Computed values

- Ag2Pt9Cr (space group P4/mmm): r2SCAN (remark: doubtful) K0 225 GPa
- Sn3Au3AgIn2 (space group P3m1): r2SCAN lattice parameter a 4.667 Å, unit-cell parameter c 11.26 Å, ρ 10.04 g/cc, mean nearest-neighbor separation 2.805 Å, shortest In–X distance (X in the first shell) 2.762 Å, longest In bond length in the first coordination shell 2.920 Å
- CdI2-type PdTe2, sheared by +0.75% between the [0001] and [1-100] axes: OFR2 (remark: doubtful) average vF 6.124 10⁵ m/s
- Cu2EuSi2 (space group I4/mmm), at p = 16 GPa: PBEsol calculated Eg 0.00 eV
- CsFe2Sb2 (space group I4/mmm): r2SCAN (remark: doubtful) V/N 25.5 Å³/atom [measured: volume 24.62 Å³/atom (diffraction)]
- BaPdPb3 (space group I4mm): PET-OMat-S (machine-learned potential) elastic stiffness coefficient c44 13.85 GPa, Poisson's ratio from the Hill-averaged bulk and shear moduli 0.342, polycrystalline longitudinal elastic wave velocity vl 2.613 km s⁻¹, S-wave velocity of the polycrystalline material 1.280 km s⁻¹, Debye temperature ΘD from the average sound velocity 136.2 K
- Pd3V (space group P63/mmc): HSE06 (remark: doubtful) formation energy from the elements -0.43 eV/atom
- PtCo4Mn (space group P2/m): PBEsol lattice parameter a 4.379 Å, lattice constant b 2.577 Å, unit-cell parameter c 6.196 Å, ρ 11.54 g/cc, mean nearest-neighbor separation 2.446 Å, conventional unit-cell parameter β 90.87 °
- SnIn2Ag2Sb (space group R3m): r2SCAN K0 59 GPa
- Na4KI5 (space group R-3m): PBEsol calculated lowest direct bandgap 3.586 eV
- In3AlP3As (space group Pm): mBJ calculated Eg 1.60 eV
- InZn7Ba2 (space group P-4m2): PET-OMat-S (machine-learned potential) (remark: doubtful: it relaxed to a cell whose proportions differ from the given one's by over 8%; without LO-TO splitting) maximum zone-center phonon frequency (no LO-TO splitting) 146 cm-1
- TaWSiGe3 (space group C2): optB86b-vdW calculated Eg 0.00 eV
- KBiSe2 (space group P4/mbm), on the lattice of KAuSe2: LAK DOS near EF (about ±0.2 eV) 0.522 states/eV per atom
- Ta2SrO6 (space group P-31m), +2.4% isotropic strain within the (10-10) plane: r²SCANh calculated lowest direct bandgap 5.796 eV [measured: unstrained Ta2SrO6 (orthorhombic, Pnma): band gap 4.4 eV]
- CdTiO3 (space group Pnma), +1.6% uniaxial strain along [001], other dimensions held: EV93 median photon energy hν for optical transitions 4.900 eV
- Ni3Ta (space group Pmmn): HSE06 V/N 11.9 Å³/atom [measured: volume 12.34 Å³/atom (diffraction)]
- 2H-NbS2: r2SCAN DOS near EF (about ±0.2 eV) 0.891 states/eV per atom
- Gd3Pd3AlGa2 (space group Amm2): PET-OMat-S (machine-learned potential) K0 86 GPa
- VSiCSn (space group Pmm2): r2SCAN calculated Eg 0.00 eV
- Lu2ZnSi2 (space group Immm): HSE06 DOS near EF (about ±0.2 eV) 0.470 states/eV per atom
- Fe3Ge (space group Fm-3m): r2SCAN (remark: doubtful) elastic stiffness coefficient c11 138.7 GPa, elastic stiffness coefficient c12 175.4 GPa, elastic stiffness coefficient c44 97.09 GPa
- SnLa4PTe2 (space group P2/m): MACE-MPA-0 (machine-learned potential) K0 53 GPa
- Ni3CoFe2Re4 (space group P4mm): LDA magnetic moment 0.53 Bohr magnetons per atom